[r2SCAN+rVV10] SnSi7 [I-42m]: hole mass (harmonic mean over directions) = 0.203 m_e, shear modulus (Hill average) = 60.35 GPa, Young's modulus (Hill average) = 147.8 GPa, elastic constant C11 = 150.7 GPa, elastic constant C12 = 58.86 GPa
[PET-MAD-S 1.6 (machine-learned potential)] Ti3Si3N8 [Pm, #6]: volume = 11.9 Å³/atom
[LDA] InGaSe2, sheet (remark: doubtful): ionization potential = 5.98 eV
[PBE+D4] Ga2AlSb3 [P3m1, #156], P3m1-ordered, unlike-pair fraction 33% (remark: doubtful: the cell isn't fully relaxed): formation energy = -0.09 eV/atom
[GGA-PBEsol] MnCo [P-6m2, #187]: density = 9.448 g/cm³, mean distance to the nearest neighbour = 2.403 Å, lattice constant a = 2.435 Å, lattice constant c = 3.897 Å, mean distance from the Mn site to its 12 nearest neighbours = 2.419 Å
[optB88-vdW] InGa3Se4 [Cm], +1.6% biaxial strain in the (100) plane, other dimensions held: electron effective mass = 0.08 m_e
[PBE+U] GdRu2Al10 [Cmcm, #63]: largest spin moment on one atom = 6.920 μB
[GGA-PBE] delta-HAlO2 [Pmn2_1, #31]: shear modulus (Hill average) = 129.8 GPa, Young's modulus (Hill average) = 302.5 GPa, Poisson's ratio (Hill average) = 0.166, longitudinal speed of sound in a polycrystal = 9.734 km/s, transverse speed of sound in a polycrystal = 6.162 km/s [measured: shear modulus 145.2 GPa (single crystal, Brillouin scattering), longitudinal speed of sound 10.04 km/s (single crystal, 295 K, Brillouin scattering), transverse speed of sound 6.41 km/s (single crystal, 295 K, Brillouin scattering)]
[GGA-PBEsol] Ti3Cr2N5 [C2/m], +1.6% biaxial strain in the (010) plane: longest distance from Ti to its first shell of neighbours = 2.177 Å, strain normal to the (010) plane = -0.652 %
[SevenNet-0 (machine-learned potential)] ZrSnSe4 [I-4, #82]: elastic constant C44 = 2.60 GPa
[r2SCAN0] AlBP2 [P-4m2, #115]: calculated smallest direct gap = 2.293 eV
[PBE+D3(BJ)] In4TeSe2S [P3m1, #156]: density = 5.382 g/cm³, mean distance to the nearest neighbour = 2.680 Å, lattice constant a = 4.075 Å, lattice constant c = 16.67 Å, mean distance from the In site to its 4 nearest neighbours = 2.710 Å
[PET-OMat-S (machine-learned potential)] B2 ZnY [Pm-3m]: volume = 22.9 Å³/atom [measured: volume 22.90 Å³/atom (diffraction)]
[GGA-PBE] MoTe2, 2D sheet, ε_biax = +2.4% in plane: lowest optical phonon at the zone centre (negative if imaginary) = 112.4 cm⁻¹
[PET-OMat-S+D3(BJ) (machine-learned potential)] SnGe3O8 [Immm], +1.6% uniaxial strain along [010]: volume = 10.4 Å³/atom
[PW91] Ag4Bi [Ccce, #68], external pressure of 1 GPa: volume = 21.8 Å³/atom